{"formula": "scheelite-type LuVO4", "sg": "I41/a", "xc": "r2SCAN", "atomic volume [Å³ per atom]": 11.4, "experimental value": "LuVO4 (I41/amd): volume = 12.80 Å³/atom (298 K, diffraction)"}
{"formula": "La2YO3", "sg": "P-3m1, trigonal", "xc": "r2SCAN", "area fraction of {0001} facets in the Wulff shape [%]": 5}
{"formula": "NaCoTiO4", "sg": "Pmmn, orthorhombic", "xc": "r2SCAN", "density ρ [g cm⁻³]": 4.05, "signed distance to the hull of all other phases (positive above) [meV/atom]": 38, "cohesive energy (E_coh) [eV atom⁻¹]": 5.44}
{"formula": "Hf3SnO8", "sg": "P2/c, monoclinic", "xc": "r2SCAN", "density ρ [g cm⁻³]": 8.91, "signed distance to the hull of all other phases (positive above) [meV/atom]": 31, "cohesive energy (E_coh) [eV atom⁻¹]": 7.06}
{"formula": "HfS3", "sg": "P21/m, monoclinic", "case": "spin polarization neglected", "xc": "r2SCAN+rVV10", "heat of formation [eV atom⁻¹]": -1.39}
{"formula": "Cu2ScGaO4", "sg": "C2/c, monoclinic", "xc": "HSE06", "heat of formation [eV atom⁻¹]": -1.95}
{"formula": "InSeS", "sg": "P21/c, monoclinic", "xc": "HSE06 with spin-orbit coupling", "computed E_gap [eV]": 2.08}
{"formula": "Mg7Cd7Zn13SnTe28", "sg": "C2, monoclinic", "xc": "HSEsol", "net magnetic moment μ [μ_B/atom]": 0.00}
{"formula": "Li2MgGeSe4", "sg": "I-42m", "xc": "r2SCAN", "net magnetic moment μ [μ_B/atom]": 0.00}
{"formula": "BaPtAu4", "sg": "P-6m2, hexagonal", "case": "neutral platinum-site vacancy (VPt)", "xc": "r2SCAN", "vacancy-induced change in total magnetic moment [Bohr magnetons]": 0.00}
{"formula": "GaTeI", "sg": "P21/c, monoclinic", "xc": "r2SCAN+D4", "energy per unit area required to peel a layer from the bulk [meV/Å²]": 11.9}
{"formula": "W8MoCd", "sg": "C2/m", "xc": "r2SCAN", "computed E_gap [eV]": 0.00}